Computed values

RaSr2Cd6As6 (P-31m) by r2SCAN0 -> calculated minimum direct band gap 1.589 eV
C₂N₂Te₃ (Pnma) by DD-RSH-CAM -> calculated minimum direct band gap 3.004 eV
MgSnZn₄O₆ (P3) by r²SCAN -> calculated minimum direct band gap 2.344 eV
cubic barium titanate by HSE -> calculated minimum direct band gap 3.325 eV [experimental value: band gap = 3.41 eV (thermal gap from high-temperature equilibrium conductivity (above 600 C), conductivity minimum vs PO2)]
C₂N₂Te₄ (P2₁/c) by HISS -> calculated minimum direct band gap 2.102 eV
Cu₆SnMoS₈ (F-43m) by HSE -> calculated minimum direct band gap 1.842 eV, hole effective mass m_h* harmonically averaged over directions 0.622 m_e
La₂CCl₂ (P-3m1) by HISS -> calculated minimum direct band gap 1.395 eV, hole effective mass m_h* harmonically averaged over directions 2.159 m_e
HfZrSnO₆ (P3m1) by HSE -> calculated minimum direct band gap 4.638 eV
copper zinc silicon sulfide (Cu₂ZnSiS₄) (Pc) by GW (G0W0@r2SCAN) -> calculated minimum direct band gap 2.656 eV [experimental value: Cu2ZnSiS4 (wurtz-stannite, Pmn21): smallest direct gap = 3.32 eV (300 K)]
In₈AlGaP₆Sb₄ (C2), +4.5% [100]/[010] shear strain by HSE03+SOC -> calculated minimum direct band gap 0.334 eV
MgAgScSe3 (Cm), on the lattice of MgAgGaSe3 by HSE -> calculated minimum direct band gap 2.753 eV
SrB₂S₄ (R-3), biaxially strained by +3% in the (0001) plane, cell otherwise fixed by TASK -> calculated minimum direct band gap 4.108 eV
FrLi₃S₂ (P-3m1) by Hartree-Fock -> calculated minimum direct band gap 9.115 eV
lead zirconate (PbZrO₃) (Amm2), +4.5% [100]/[010] shear strain by RS-DDH+SOC -> calculated minimum direct band gap 3.939 eV
La₂ScAlO₆ (C2/m) by GW (G0W0@HSE06) -> calculated minimum direct band gap 5.946 eV
CaIrO3-type magnesium metagermanate, -1% isotropic strain within the (001) plane by r²SCAN -> calculated minimum direct band gap 3.814 eV [experimental value: unstrained MgGeO3 (Pbca): optical gap = 5.68 eV (polycrystal, 295 K, diffuse reflectance)]